Computed values

formula  space group  observed  functional  atomic volume [Å3/atom]
Ta2MoO6  P-31m, trigonal  -  r2SCAN+U  11.9
ordered Hf0.5Zr1.5C  R-3m, rhombohedral  -  r2SCAN+rVV10  17.1
ScSe2Br  P21/m  -  vdW-DF-cx  24.4
Mg7Cd8BeSe8S8  Cm, monoclinic  -  HSEsol  24.4
Ba2Si3O8  P21, monoclinic  volume = 15.67 Å³/atom (diffraction)  r2SCAN  15.7
CdGa4P4S  Cm, monoclinic  -  HSE06+D3  20.5
HfNb3C4  R-3m, rhombohedral  -  r2SCAN  11.5
half-Heusler YAuSn  -  YAuSn (P63mc): volume = 22.87 Å³/atom (diffraction)  r2SCAN  25.0
Li3MnCr2O6  P-1, triclinic  -  r2SCAN  8.8
Gd(SH)S  P21/m, monoclinic  -  r2SCAN+rVV10  19.4
Pr2H4Te  R-3m, rhombohedral  -  r2SCAN  16.0
CuCrTeO6  P312, trigonal  -  r2SCAN+U  10.5
CsZnBi  P-6m2, hexagonal  -  r2SCAN+rVV10  38.1
V6GeSi  Pm-3  -  PBEsol  12.8
CuGaTeSe  I212121, orthorhombic  -  r2SCAN+rVV10  24.2
Zr63Cu  Im-3m, cubic  -  r2SCAN  23.0